Calculated properties

According to r2SCAN, Ni4AlGe3 in Cm has a modulus of rigidity (G) of 72 GPa and an elastic modulus of 187 GPa. At the r2SCAN level, Fe6Ga5 in C2/m shows a modulus of rigidity (G) of 67 GPa and an elastic modulus of 172 GPa. According to r2SCAN, CuPtSbS3 in P212121 has a modulus of rigidity (G) of 28 GPa and an elastic modulus of 73 GPa. At the r2SCAN level, Ti5ON4 in Immm shows a modulus of rigidity (G) of 174 GPa and an elastic modulus of 432 GPa. At the r2SCAN level, Ni7Pt in Fm-3m shows a modulus of rigidity (G) of 98 GPa and an elastic modulus of 255 GPa. At the r2SCAN level, Sc4HgS2 in Cmcm shows a modulus of rigidity (G) of 46 GPa and an elastic modulus of 119 GPa. At the r2SCAN+U level, double perovskite Ho2NiMnO6 shows a modulus of rigidity (G) of 95 GPa and an elastic modulus of 246 GPa. According to r2SCAN, NaYGeO4 in Pnma has a modulus of rigidity (G) of 49 GPa and an elastic modulus of 125 GPa. According to r2SCAN, dicyanogen (C2N2) in Pbca has a modulus of rigidity (G) of 3 GPa and an elastic modulus of 7 GPa. According to r2SCAN, eta-manganese(II) nitride has a modulus of rigidity (G) of 93 GPa and an elastic modulus of 229 GPa. According to r2SCAN+rVV10, Ti2PTe2 in R-3m has a modulus of rigidity (G) of 28 GPa and an elastic modulus of 70 GPa. At the PBEsol level, Cr2AlC MAX phase in P63/mmc shows a modulus of rigidity (G) of 147 GPa and an elastic modulus of 355 GPa. In the lab, it shows a shear modulus of 121 GPa (ceramic) and a Young's modulus of 288 GPa. According to PBEsol, ScCrMn in Amm2 has a modulus of rigidity (G) of 46 GPa and an elastic modulus of 127 GPa. According to r2SCAN, RhV2S4 in C2/m has a modulus of rigidity (G) of 60 GPa and an elastic modulus of 149 GPa. According to r2SCAN, Sc4S in R-3m has a modulus of rigidity (G) of 36 GPa and an elastic modulus of 92 GPa. According to r2SCAN+rVV10, Ga4Sb3P in P-43m has a modulus of rigidity (G) of 39 GPa and an elastic modulus of 96 GPa. According to r2SCAN, Mg2CdS3 in Cmc21 has a modulus of rigidity (G) of 19 GPa and an elastic modulus of 53 GPa. At the r2SCAN level, Co3Si in P6_3/mmc shows a modulus of rigidity (G) of 78 GPa and an elastic modulus of 209 GPa. According to r2SCAN+rVV10, CdIn2GeP4 in I-42m has a modulus of rigidity (G) of 36 GPa and an elastic modulus of 93 GPa. At the r2SCAN level, ZrNbB2 in Amm2 shows a modulus of rigidity (G) of 172 GPa and an elastic modulus of 410 GPa. According to r2SCAN, Mn3Rh13 in Im-3m has a modulus of rigidity (G) of 123 GPa and an elastic modulus of 314 GPa. At the r2SCAN level, TmPdZn in P-62m shows a modulus of rigidity (G) of 26 GPa and an elastic modulus of 73 GPa. At the r2SCAN+rVV10 level, CaMgZnAs2 in P3m1 shows a modulus of rigidity (G) of 43 GPa and an elastic modulus of 104 GPa. According to r2SCAN, GdB in Cmcm has a modulus of rigidity (G) of 39 GPa and an elastic modulus of 96 GPa. At the r2SCAN+U level, Li3CrV4O8 in C2/m shows a modulus of rigidity (G) of 96 GPa and an elastic modulus of 236 GPa. According to r2SCAN, Zr2AsSe in R3m has a modulus of rigidity (G) of 53 GPa and an elastic modulus of 139 GPa. According to PBEsol, nickel carbide (Ni3C) in R-3c has a modulus of rigidity (G) of 75 GPa and an elastic modulus of 203 GPa. According to r2SCAN+rVV10, BeCdSn2P4 in I-4 has a modulus of rigidity (G) of 41 GPa and an elastic modulus of 104 GPa. According to r2SCAN, Os2Be2Al in P4/mbm has a modulus of rigidity (G) of 164 GPa and an elastic modulus of 403 GPa. At the r2SCAN level, Sc4SbS3 in P6_3/mmc shows a modulus of rigidity (G) of 57 GPa and an elastic modulus of 143 GPa. At the r2SCAN level, Ti3NbN4 in Pm-3m shows a modulus of rigidity (G) of 191 GPa and an elastic modulus of 474 GPa. At the r2SCAN level, orthorhombic platinum silicide in Pnma shows a modulus of rigidity (G) of 76 GPa and an elastic modulus of 202 GPa.